First-principles data

Task: estimate the revPBE0 result for cubic AgSc5S8 (space group F-43m) ((111) plane strained biaxially by +1%, remaining dimensions unchanged).
Answer: computed band-gap energy 3.23 eV

Q: What does rev-vdW-DF2 give for monoclinic KO3Cl?
A: The computed band-gap energy is 5.40 eV.
Experiment gives it a band gap of 8.0 eV (reflection and photoemission yield spectra).

Task: estimate the HSE06 result for Mg2La3LuO8 (space group Amm2).
Answer: computed band-gap energy 4.12 eV

Q: What does r²SCAN give for cubic CdNi4Y (space group F-43m) (ε_biax = +0.5% in the (001) plane)?
A: The computed band-gap energy is 0.00 eV.

Q: What does CAM-B3LYP give for epsilon-Bi2O3?
A: The computed band-gap energy is 6.09 eV.
Experiment gives Bi2O3 (P21/c) a band gap of 2.8 eV (approximate).

Task: estimate the HSE06 result for monoclinic CuCrBa4F12 (space group C2/m).
Answer: computed band-gap energy 3.34 eV

Q: What does GW (G0W0 from r2SCAN) give for 10H-ZnS ([11-20]–[1-100] shear strain: +0.75%) (remark: doubtful: the k-mesh, or the interpolation on it, may be too coarse)?
A: The computed band-gap energy is 3.56 eV.
As measured, unstrained ZnS (phase not stated) has a band gap of 3.6 eV (bulk).

Task: estimate the PBEsol result for a free-standing 2D crystal of Ga3Na3Se4Te2.
Answer: computed band-gap energy 0.00 eV

Task: estimate the HSEsol result for A15 RuCr3 (space group Pm-3n).
Answer: computed band-gap energy 0.00 eV
As measured, it has a band gap of 0 eV (Cr3Si type, a metal, no gap).

Q: What does HISS give for a sheet of WMo2S6 (+1.5% biaxial strain in its plane)?
A: The computed band-gap energy is 1.86 eV.

Q: What does r²SCAN give for a free-standing 2D crystal of SnZrS2Se2 (biaxially strained in plane by +1%)?
A: The computed band-gap energy is 0.24 eV.

Q: What does vdW-DF give for rhombohedral In3Te4 (space group R-3m) (uniaxial strain ∥ [0001]: -3%)?
A: The computed band-gap energy is 0.00 eV.